Crystal	Space group	Case	Functional	Remark	Result	experimental value
orthorhombic barium lead titanium oxide (BaPbTi2O6)	Amm2, No. 38	uniaxial [001] strain of +1.6%, laterally clamped	DFT (PBEsol)	doubtful	harmonic mean of the directional hole effective masses 1.275 m_e	-
YGe2SbTe5	P3m1	-1.5% biaxial strain in the (0001) plane	rev-vdW-DF2	-	volume per atom 29.7 Å³ per atom	-
rock-salt NaCl	Fm-3m	-	r²SCAN+rVV10	-	formation energy -2.15 eV/atom	formation enthalpy -411.15 kJ/mol, or -2.1306 eV/atom (298.15 K)
Li4VO4	I-4	-	DFT (PBEsol)	-	formation energy -2.12 eV/atom	-
In4AlP2Sb3	Imm2	+0.5% biaxial strain in the (001) plane	PBE0	-	calculated min. direct gap 1.190 eV	-
tetragonal CrN (chromium nitride)	I4/mmm, No. 139	-	DFT (PBEsol)	-	volume per atom 8.4 Å³ per atom	CrN (Fm-3m): volume 8.92 Å³/atom (diffraction)
MoSeTe	-	freestanding sheet	r2SCAN meta-GGA	-	valence band maximum below the vacuum level 5.20 eV	-
HfNb5C3N3	Cm	-	r2SCAN meta-GGA	-	average DOS within approximately ±0.4 eV of the Fermi level 0.336 states/eV per atom	-